First-principles data

According to optPBE-vdW, neutral antisite Ni on the Cu sublattice (Ni(Cu)) (site 3 of 3) in Cu4Ni3Co (space group Cmm2, #35) (32-atom supercell) has a mean density of states in a window of roughly ±0.4 eV centred on E_F of 1.115 states/eV per atom, a spin polarisation in the vicinity of the Fermi level of -51.46 %, a total spin moment m_s of the cell of 10.87 μB and a largest local spin magnetic moment μ_spin of 1.572 μB.
According to PBEsol, PtNiSi4 (space group P4/mmm, #123) has a mean density of states in a window of roughly ±0.4 eV centred on E_F of 0.307 states/eV per atom.
At the PBEsol level, LaPt4Zn6 (space group P-6m2) shows a mean density of states in a window of roughly ±0.4 eV centred on E_F of 0.360 states/eV per atom.
At the PBEsol level, a neutral missing Ti atom (v(Ti)) (8-fold site) in Ga3Nb3Ti7Sb3 (space group P-62m, #189) (32-atom supercell) shows a mean density of states in a window of roughly ±0.4 eV centred on E_F of 0.901 states/eV per atom.
According to PBEsol, NiCaCN (space group P4/nmm, #129) has a mean density of states in a window of roughly ±0.4 eV centred on E_F of 0.304 states/eV per atom.
According to HSE06, NaTi7Al4N4 (space group Pm) (close pair) has a mean density of states in a window of roughly ±0.4 eV centred on E_F of 0.353 states/eV per atom.
At the PBEsol level, CaFeO3 (space group Pnma) shows a mean density of states in a window of roughly ±0.4 eV centred on E_F of 0.355 states/eV per atom, a spin polarisation in the vicinity of the Fermi level of -30.46 % and a largest local spin magnetic moment μ_spin of 2.551 μB. Experiment gives CaFeO3 (Pnma) an ordered moment of 3.5 μB (for Fe, the larger of two Fe moments, in a spiral model, at 15 K, by neutron diffraction, on a powder).
At the HSE06 level, neutral antisite Zr on the Hf sublattice (Zr(Hf)) (site 2 of 6) in NbZrHf6N8 (space group Cm, #8) (48-atom supercell) shows a mean density of states in a window of roughly ±0.4 eV centred on E_F of 0.274 states/eV per atom.
According to HSE06, a neutral missing O atom (v(O)) (site 2 of 3) in Ti3NbO8 (space group C2/m, #12) (36-atom supercell) has a mean density of states in a window of roughly ±0.4 eV centred on E_F of 0.352 states/eV per atom.
At the vdW-DF2 level, NiCaSi2 (space group C2/c, #15) shows a mean density of states in a window of roughly ±0.4 eV centred on E_F of 0.419 states/eV per atom.
At the WC level, neutral antisite Ca on the In sublattice (Ca(In)) in InCa5Si2 (space group Fmmm, #69) (32-atom supercell) shows a mean density of states in a window of roughly ±0.4 eV centred on E_F of 0.547 states/eV per atom.
According to r2SCAN, Au substituting for Pd in Ta3Pd2 (space group I4/mmm) (5.56% Au) has a mean density of states in a window of roughly ±0.4 eV centred on E_F of 0.675 states/eV per atom.